- Cu2O3 in Fdd2, in the Ag2O3 lattice: HSE06 computed minimum vertical band gap 1.240 eV
- InAl3Sb2P2 in P3m1: LDA (remark: doubtful: the gap is so narrow that the bands may be crossed or inverted) computed minimum vertical band gap 0.121 eV
- Ba2MgSe2Cl2 in I4/mmm: evGW0@r²SCAN computed minimum vertical band gap 4.152 eV
- Na2ZnO2 in I4/mmm: r2SCAN computed minimum vertical band gap 2.296 eV
- Sr2HgP2 in I4/mmm: SOGGA (remark: doubtful: the gap is so narrow that the bands may be crossed or inverted) computed minimum vertical band gap 0.985 eV
- ordered Mg0.25Zn0.75Te in P-4m2: HSE06 computed minimum vertical band gap 2.321 eV; vs measured: Mg0.25Zn0.75Te (alloy, F-43m): band gap 2.4 eV (UV-vis-NIR transmittance)
- KHF in C2/m: SCAN+rVV10 computed minimum vertical band gap 6.933 eV
- HfSnO4 in I-4m2, (110) biaxial strain, ε = +1.6%: M08-SO computed minimum vertical band gap 7.955 eV